Calculated properties

PBEsol gives a (110)-oriented surface of CoCuAl2 (space group P4/mmm) (10.2 Å thick film) (remark: doubtful: it includes the strain energy of another functional's geometry) a surface energy of 1.81 J m-2.
HSE06 predicts that Ni4SiGeO8 (space group F-43m) (remark: doubtful) has a maximum local spin moment of 1.705 μ_B.
r²SCAN+rVV10 predicts that a (100)-oriented surface of ordered Mg0.8Zn0.2O (space group C2/m) (12.9 Å thick film) (remark: doubtful: it includes the strain energy of another functional's geometry) has a surface energy of 3.46 J m-2.
HSE06 gives Si-site P (site 6 of 9) in ordered Ge0.25Si0.75 (space group P3m1) (doped with 11.1% phosphorus) (remark: doubtful) a total magnetic moment per cell of 0.250 μ_B and a maximum local spin moment of 0.047 μ_B.
PET-OMat-S+D3(BJ) (machine-learned potential) predicts that I substituting for S in 2H-MoSSe (space group P63mc) (under +1.5% of biaxial strain in the (0001) plane, 1 in 8) has a ΔE_sub of 1.24 eV.
optB88-vdW predicts that a neutral S interstitial in β-NaS (space group P63/mmc) (under +1% of biaxial strain in the (0001) plane, 32-atom cell) has a calculated largest spacing between adjacent energy levels near the Fermi level of 1.396 eV and a calculated ε(lowest unoccupied) − ε(highest occupied) of 1.396 eV.
SevenNet-0 (machine-learned potential) predicts that a neutral vacancy on the Ti sublattice (site 1 of 3) in Ba2SrTi3O9 (space group P4mm) (30-atom host supercell, chemical potentials taken from the elemental phases) has a formation enthalpy of 14.01 eV.
r2SCAN predicts that Sn-site As in rocksalt SnSb (1 out of 16) has a length of lattice vector a of 6.135 angstrom, an average distance from the impurity site to the 6 nearest atoms of 3.009 angstrom and a per-atom volume change ΔV/V_0 of -0.153 %.
As measured, the (100) surface of Ga2O3 (C2/m) has an electron affinity of 4 eV (single crystal, (100) face, photoemission spectroscopy). PBE gives the (100) surface of β-Ga2O3 (space group C2/m) (11.9 Å film) an electron affinity of 4.78 eV.
AM05 gives ordered Ba0.5Sr0.5ZrO3 (space group Amm2) (remark: doubtful) a direction-averaged hole mass m_h (harmonic mean) of 1.520 mₑ.
PBEsol gives the (001) surface of HfMoSi (space group Pnma) (8.1 Å film) a surface energy of 2.67 J m-2.
In the lab, GaSe (phase not stated) shows an electron affinity of 3.35 eV. LAK gives a two-dimensional crystal of beta-GaSe (1 monolayer) an electron affinity of 3.31 eV.
Experiment gives CdSe (F-43m) a band gap of 1.7 eV (sphalerite, 300 K, direct). BLYP+D3(BJ) gives cubic CdSe (space group F-43m) a calculated E_g of 0.66 eV.
PBEsol predicts that C-site P (site 2 of 3) in Ta3NbC3 (space group R3m) (1 out of 12) has a length of lattice vector a of 3.142 angstrom, a unit-cell parameter c of 30.68 angstrom, an average distance from the impurity site to the 6 nearest atoms of 2.357 angstrom and a per-atom volume change ΔV/V_0 of 2.783 %.
r2SCAN gives ordered PbTe0.25S0.75 (space group Pm-3m) a density ρ of 7.534 g/cm³, a mean nearest-neighbour distance of 3.072 angstrom, a length of lattice vector a of 6.145 angstrom, a mean Te–neighbor distance (6 nearest neighbors) of 3.072 angstrom and a mean S–neighbor distance (6 nearest neighbors) of 3.072 angstrom.
PBEsol predicts that a (001)-oriented surface of PdNiGe (space group P4/nmm) (18.6 Å thick film) has a surface energy of 1.28 J m-2.
PBE gives a neutral Zn vacancy (site 2 of 2) in Mg3CdZn2O6 (space group P3m1) (36-atom cell) (remark: doubtful: the moment doesn't fit the electron count, so bands are partly filled on this k-mesh) a total magnetic moment per cell of 1.509 μ_B and a maximum local spin moment of 0.276 μ_B.
WC gives a (001)-oriented surface of Li2AgSn2 (space group I41/amd) (5.0 Å thick film) a calculated E_g of 0.00 eV.
PBEsol gives the (11-20) surface of InAlO3 (space group R3m) (11.4 Å film) a VBM depth below vacuum of 6.52 eV.
r2SCAN gives Se-site As (site 4 of 10) in Cd8Zn3HgS2Se10 (space group P1) (1 out of 10) (remark: doubtful) a total magnetic moment per cell of 0.227 μ_B and a maximum local spin moment of 0.053 μ_B.
Experiment gives Si0.5Ge0.5 (alloy, amorphous) an optical gap of 1.45 eV (film, hydrogenated a-Si,Ge:H, about 50 at.% Ge, glow discharge, Tauc plot). GFN1-xTB (tight binding) predicts that zincblende Si0.5Ge0.5 has a calculated E_g of 0.34 eV.
optB88-vdW predicts that the (110) surface of CsSc3Au2Te6 (space group C2/m) (8.0 Å film) (remark: doubtful: it includes the strain energy of another functional's geometry) has a surface energy of 0.44 J m-2.
LDA gives the (10-10) surface of CoNi2Si6 (space group P-3m1) (6.6 Å film) an electronic DOS in a window of about ±0.2 eV centered on the Fermi energy of 0.535 states/eV per atom.
PBE predicts that a (100)-oriented surface of Te5Se (space group P2) (5.8 Å thick film) has a calculated lowest direct band-gap energy E_dir of 0.757 eV.
PBE predicts that AlB2P3 (space group P3m1) has a length of lattice vector a of 3.418 angstrom, a unit-cell parameter c of 8.652 angstrom, a density ρ of 2.684 g/cm³, a mean nearest-neighbour distance of 2.036 angstrom and a shortest nearest-neighbor distance of 1.974 angstrom.
Experiment gives YNi5 (P6/mmm) a formation enthalpy of -204 kJ/mol (298 K, aluminium solution calorimetry). PBE predicts that CaCu5-type YNi5 has a formation enthalpy of -0.34 eV per atom.
PBE gives a neutral vacancy on the Hf sublattice in cubic Laves phase HfZn2 (24-atom supercell) (remark: doubtful) an electronic DOS in a window of about ±0.4 eV centered on the Fermi energy of 0.706 states/eV per atom.
MACE-MPA-0 (machine-learned potential) gives AuCu2Al (space group Pmmm) a volume per atom of 14.1 Å³/atom.
r2SCAN predicts that Pd3P2S8 (space group P-3m1) has a direction-averaged hole mass m_h (harmonic mean) of 1.233 mₑ.
LDA predicts that BC8 Ge (remark: doubtful) has an electronic DOS in a window of about ±0.4 eV centered on the Fermi energy of 0.197 states/eV per atom.
PBEsol gives a (001)-oriented surface of m-ZrO2 (5.2 Å thick film) a VBM depth below vacuum of 7.13 eV.
LDA gives a neutral vacancy on the Zr sublattice in ZrCuSiP (space group P4/nmm) (32-atom host supercell, chemical potentials taken from the elemental phases) (remark: doubtful: it includes the strain energy of another functional's geometry) a formation enthalpy of 5.04 eV.